MoSSe (No. 186), biaxially strained by +0.75% in the (0001) plane; HSE06@PBE; calculated direct band gap: 1.998 eV
wurtzite cadmium selenide, uniaxially strained by -1.5% along [0001]; HSE06@PBE; calculated direct band gap: 1.481 eV; vs experiment: unstrained CdSe (α, P63mc): band gap = 1.74 eV (298 K)
Cd3Hg3Se2Te4 (No. 156); HSE06; calculated direct band gap: 0.386 eV
ordered In0.4Al0.6As (No. 160), biaxially strained by +3% in the (0001) plane; GW (G₀W₀@PBE); calculated direct band gap: 1.311 eV
ordered HfSn0.5Si0.5O4 (No. 119), biaxially strained by +1.5% in the (001) plane; PBE; calculated direct band gap: 3.286 eV
InGa5N6 (Cm), +3% uniaxial strain along [100]; GLLB-SC; calculated direct band gap: 2.124 eV
NaCl-type strontium telluride; GW (G₀W₀@PBE); calculated direct band gap: 3.682 eV; vs experiment: smallest direct gap = 3.6 eV (optical spectroscopy)
cubic lanthanum cobaltite (No. 221), at 10 GPa; r2SCAN (remark: doubtful: the gap is so narrow that the bands may be crossed or inverted); calculated direct band gap: 0.441 eV; vs experiment: LaCoO3 (R-3c) at ambient pressure: band gap = 0.3 eV (at an unstated temperature, by optical conductivity)